Simulation summary

formula & symmetry & case & functional & average volume per atom [Å³ per atom] & experiment \\
\hline
L21 Au2InYb & - & +0.75% (111) biaxial strain & CHGNet 0.3.0 (machine-learned potential) & 21.5 & unstrained Au2InYb (Fm-3m): volume 20.18 Å³/atom (diffraction) \\
TiO2 (titanium(IV) oxide) & No. 227 & P = 3 GPa & GFN1-xTB (tight binding) & 20.4 & TiO2 (P42/mnm) at ambient pressure: volume 10.39 Å³/atom (300 K, diffraction) \\
N3Nb2Ru & No. 189 & - & DFT-PBE & 10.6 & - \\
AgFe3Ni2Pt6 & No. 12 & +1.2% (010) biaxial strain & DFT-PBE & 14.5 & - \\